Simulation summary

[DFT (PBEsol)] Cd4S3Se (space group P-43m): D_calc = 5.060 g/cm³, average nearest-neighbour interatomic distance = 2.544 Å, a-axis lattice constant = 5.897 Å, average distance from the Cd site to its 4 nearest neighbors = 2.554 Å
[DFT (PBEsol)] rock-salt TlBr (space group Fm-3m): D_calc = 6.725 g/cm³, average nearest-neighbour interatomic distance = 3.274 Å, a-axis lattice constant = 6.548 Å, average distance from the Br site to its 6 nearest neighbors = 3.274 Å; vs experiment: TlBr (CsCl type, Pm-3m): density 7.56 g/cm³; TlBr (Fm-3m): a = 6.56 Å (film)